DFT results

WTiO4 (No. 65), +2% uniaxial deformation along [001] by GGA-PBE -> volume per atom 11 Å3/atom
Zn3CoBr8, 2D slab by HSE -> total magnetic moment per atom 0.2 Bohr magnetons per atom
TiS2 (No. 186) by PBE+D3(BJ) -> volume per atom 18 Å3/atom; vs lab value: TiS2 (C2/m): volume 39.12 Å³/atom (diffraction)
FeTaP2I2 (No. 187), biaxially strained by -1.6% in the (0001) plane by vdW-DF-cx -> DOS near EF (about ±0.2 eV) 0.582 states/eV per atom, spin polarisation in the vicinity of the Fermi level -6.95 %, largest local spin magnetic moment μ_spin 0.953 μ_B